Computed values

r2SCAN meta-GGA gives K7LiSc8Cl16F16 (Fmm2) (remark: without LO-TO splitting) a highest Γ-point phonon frequency of 589 cm^-1.

r2SCAN meta-GGA predicts that the gallium aluminum oxide GaAlO₃ (Pna2₁) (remark: without LO-TO splitting) has a highest Γ-point phonon frequency of 855 cm^-1.

r2SCAN+rVV10 gives the sodium platinum carbide Na₂PtC₂ (P-3m1) (remark: without LO-TO splitting) a highest Γ-point phonon frequency of 1858 cm^-1. As measured, it has a highest zone-centre phonon of 1845 cm⁻¹ (powder, Raman).